Computed values

Task: estimate the PET-OMat-S (machine-learned potential) result for monoclinic Zr4Sn4CN (C2/m, monoclinic).
Answer: V/N 20 Å³ per atom

Task: estimate the MACE-MPA-0 (machine-learned potential) result for IrCo5Ni4 (P3m1) (at 5 GPa).
Answer: V/N 11 Å³ per atom

Q: What does PET-OMat-S+D3(BJ) (machine-learned potential) give for C24H16F4I2N2 (P-1)?
A: The V/N is 11 Å³ per atom.
Experimentally, it has a volume of 11.66 Å³/atom (173 K, diffraction).

Task: estimate the PBEsol result for monoclinic Cu5Ag3 (P2/m, monoclinic) (+1.5% biaxial strain in the (001) plane).
Answer: V/N 14 Å³ per atom

Q: What does r²SCAN give for trigonal Al3GaAsSb3 (P3m1, trigonal)?
A: The V/N is 28 Å³ per atom.

Task: estimate the LDA result for MgCdS2 (P3m1) (+1% biaxial strain in the (10-10) plane).
Answer: V/N 23 Å³ per atom

Task: estimate the PBEsol result for monoclinic KH2PO3Se (Cm, monoclinic).
Answer: V/N 15 Å³ per atom

Q: What does HSE06 give for rhombohedral V3HfO6 (R-3, rhombohedral) (-1.6% biaxial strain in the (0001) plane)?
A: The V/N is 12 Å³ per atom.

Q: What does r2SCAN+D3(BJ) give for monoclinic C26H12Br4GaS14 (P21/m, monoclinic)?
A: The V/N is 16 Å³ per atom.
Experimentally, it has a volume of 16.26 Å³/atom (298 K, diffraction).

Q: What does HSE06 give for rhombohedral HfLiNaTeO6 (R3, rhombohedral)?
A: The V/N is 13 Å³ per atom.

Q: What does LDA give for NiAs-type PtSn (P63/mmc)?
A: The V/N is 20 Å³ per atom.
When it is measured, the volume is 19.91 Å³/atom (diffraction).

Q: What does MACE-MPA-0 (machine-learned potential) give for trigonal Cu2ThSb2 (P-3m1, trigonal)?
A: The V/N is 24 Å³ per atom.